DFT (PBE) predicts that MgNiO2 (space group R-3m, #166) (remark: doubtful) has a net moment of 0.5 μB per atom.
DFT-LDA predicts that D019 Fe3Sn (space group P63/mmc, #194) (spins ferromagnetic) has a net moment of 1.7 μB per atom. In the lab, Fe3Sn (P63/mmc) shows a saturation moment per atom of 1.7 μB (single crystal, 2 K, SQUID magnetometry).
TPSS predicts that MnTi2O4 (space group Fd-3m) has a net moment of 0.5 μB per atom.
DFT (PBE) gives CrTiHfN3 (space group P3m1, #156) (+2% biaxial strain in the (0001) plane) a net moment of 0.3 μB per atom.
DFT (PBE) gives Heusler Co2MnGa (space group Fm-3m) a net moment of 1.0 μB per atom. When it is measured, the saturation moment per atom is 1 μB (cubic Heusler).
DFT (PBE) gives FeNi3B3 (space group Cc, #9) (-1.6% biaxial strain in the (001) plane) a net moment of 0.2 μB per atom.
HSE03 gives hexagonal gadolinium oxide a net moment of 2.8 μB per atom.
DFT (PBEsol) gives KCrSe2 (space group R-3m) (+1.5% biaxial strain in the (0001) plane) a net moment of 0.8 μB per atom. Experiment gives unstrained KCrSe2 (R-3m) a saturation moment per atom of 0.6825 μB (in a saturating field, 2 K, vibrating-sample magnetometry).
DFT (PBEsol) gives SrCaFeNbO6 (space group F-43m) (remark: doubtful: the run may have ended in a false, metastable or unconverged electronic or spin state) a net moment of 0.3 μB per atom.
optB88-vdW gives MnZnO2 (space group Pmc21, #26) (-3% biaxial strain in the (001) plane, other dimensions held) a net moment of 1.2 μB per atom.
r2SCAN meta-GGA gives Ba2HfRuO6 (space group P4/mmm) (+1.6% biaxial strain in the (001) plane, other dimensions held) (remark: not the ground state) a net moment of 0.2 μB per atom.
r2SCAN meta-GGA predicts that CoCuAl (space group F-43m, #216) has a net moment of 0.5 μB per atom.
DFT (PBEsol) predicts that SbVO4 (space group Cmmm, #65) (on the lattice of SbNbO4) has a net moment of 0.2 μB per atom.
PBE+U predicts that manganese tungstate (space group P2/c, #13) has a net moment of 0.0 μB per atom.
PBE+U predicts that NaNi2AgF7 (space group C2/c) has a net moment of 0.1 μB per atom.
r2SCAN meta-GGA gives LuMn3Fe4O12 (space group Immm, #71) a net moment of 0.2 μB per atom.
r2SCAN meta-GGA gives Cs2KCr2F9 (space group P63/mmc) a net moment of 0.0 μB per atom.
LAK predicts that Mn4C2AsCl (space group P-6m2, #187) has a net moment of 1.4 μB per atom.
DFT (PBE) gives hcp Tm (space group P63/mmc) a net moment of 1.1 μB per atom. In experiments on it, the saturation moment per atom is 7.1 μB (hcp).
WC gives PdNi (space group R-3m, #166) (-0.5% uniaxial strain along [11-20]) a net moment of 0.5 μB per atom.
DFT (PBE) predicts that BeCu3O4 (space group Cm, #8) has a net moment of 0.3 μB per atom.
revPBE gives Hf2WTiO8 (space group Pm, #6) (-1.6% biaxial strain in the (001) plane) a net moment of 0.1 μB per atom.
PBE+U gives K2Ni3O4 (space group C2/c, #15) a net moment of 0.0 μB per atom.
r2SCAN meta-GGA gives lead nickel tungstate (space group Fm-3m, #225) a net moment of 0.0 μB per atom.
r2SCAN meta-GGA gives NbMnC (space group Pnc2, #30) (+3.6% uniaxial strain along [001]) a net moment of 0.7 μB per atom.
WC gives Co3Ni4Fe (space group P2/m) a net moment of 1.2 μB per atom.
r2SCAN meta-GGA gives fcc iron (remark: not the ground state) a net moment of 2.8 μB per atom. When Fe (fcc, Fm-3m) is measured, the saturation moment per atom is 2.5 μB (film, metastable fcc, epitaxial, high-spin, lattice constant 3.65 A).
DFT (PBE) predicts that Bi2FeAlO6 (space group Fm-3m, #225) (remark: doubtful) has a net moment of 0.1 μB per atom.
DFT-LDA predicts that VNiSi (space group F-43m, #216) has a net moment of 0.3 μB per atom.
DFT (PBE) predicts that MnFe2Pd4Pt5 (space group Pmm2, #25) (+1% uniaxial strain along [010]) has a net moment of 1.1 μB per atom.
vdW-DF-C09 predicts that Fe5ZnO8 (space group F-43m, #216) has a net moment of 1.0 μB per atom. Experiment gives Zn0.5Fe2.5O4 (alloy, spinel, Fd-3m) a saturation moment per atom of 0.829 μB.
r2SCAN meta-GGA gives Ru2PtNi (space group Cmmm, #65) (on the lattice of Fe2PtNi) a net moment of 0.1 μB per atom.